Computed values

PBE gives Pb2Si4C5Ge (P3m1, trigonal) (remark: doubtful: it includes the strain energy of another functional's geometry) a ΔEf of 0.35 eV per atom. SevenNet-l3i5+D3(BJ) (machine-learned potential) gives yttrium tantalate (P-4m2, tetragonal) a ΔEf of -3.08 eV per atom. In experiments on YTaO4 (M' monoclinic, P2/c), the formation enthalpy is -2067 kJ/mol, or -3.571 eV/atom (powder, 298 K, oxide melt solution calorimetry with literature oxide enthalpies). r2SCAN predicts that KLaZr2O6 (Pmma, orthorhombic) (remark: doubtful: it includes the strain energy of another functional's geometry) has a ΔEf of -3.56 eV per atom. PBE gives Cs2Ge2Cl3Br3 (Cm, monoclinic) (remark: doubtful: it includes the strain energy of another functional's geometry) a ΔEf of -1.25 eV per atom. PBEsol predicts that A15 V3Au has a ΔEf of -0.09 eV per atom. PBE+D3 gives AlB5N6 (Amm2, orthorhombic) a ΔEf of -1.06 eV per atom. PET-MAD-S 1.6+D3(BJ) (machine-learned potential) gives KLiSb2F12 (R-3m, rhombohedral) a ΔEf of -2.74 eV per atom. WC gives iridium ditelluride (Pnnm, orthorhombic) (remark: doubtful: it includes the strain energy of another functional's geometry) a ΔEf of -0.24 eV per atom. MACE-MPA-0 (machine-learned potential) gives HfSnO4 (Pmmn, orthorhombic) a ΔEf of -2.66 eV per atom. r2SCAN+D3(BJ)-ATM gives In2SeS (P-6m2) (P-6m2 order with 0% unlike pairs) a ΔEf of -0.71 eV per atom. WC predicts that cubic CaTiO3 (Pm-3m) (remark: doubtful: it includes the strain energy of another functional's geometry) has a ΔEf of -3.20 eV per atom. In experiments on CaTiO3 (Pnma), the formation enthalpy is -1660.6 kJ/mol (298 K). PBE predicts that Hf2ZrTiN4 (Cm, monoclinic) (remark: doubtful: it includes the strain energy of another functional's geometry) has a ΔEf of -1.80 eV per atom. MACE-MPA-0 (machine-learned potential) predicts that TiNbCu4 (F-43m, cubic) has a ΔEf of 0.04 eV per atom. PBEsol predicts that ordered Hf0.5Zr0.5O2 (Pc, monoclinic) has a ΔEf of -3.61 eV per atom. r2SCAN gives Ru2NiSi6 (I4/mmm) a ΔEf of -0.32 eV per atom. PBE gives EuAl2Si2 (P-3m1) a ΔEf of -0.37 eV per atom. PET-OMAD-S (machine-learned potential) predicts that SnMoSe4 (P3m1, trigonal) (remark: doubtful: it includes the strain energy of another functional's geometry) has a ΔEf of -0.29 eV per atom. revPBE predicts that AgInPCl (P-6m2, hexagonal) (remark: doubtful: it includes the strain energy of another functional's geometry) has a ΔEf of 0.02 eV per atom. PBEsol predicts that ZrGe2SiO8 (C2, monoclinic) has a ΔEf of -2.35 eV per atom. PET-OMAD-S (machine-learned potential) gives TaMo2CuAl7 (Cm, monoclinic) a ΔEf of -0.25 eV per atom. PBEsol gives TaIrSi (Pnma) a ΔEf of -0.86 eV per atom. PBEsol predicts that Zr4CN3 (Cmmm, orthorhombic) (remark: doubtful) has a ΔEf of -1.74 eV per atom. r2SCAN gives AuPdZn2 (Fm-3m, cubic) (remark: doubtful: it includes the strain energy of another functional's geometry) a ΔEf of -0.39 eV per atom. MACE-MPA-0 (machine-learned potential) gives rock-salt CdS (Fm-3m) a ΔEf of -0.51 eV per atom. In experiments on CdS (hexagonal, P63mc), the formation enthalpy is -149.4 kJ/mol (298 K).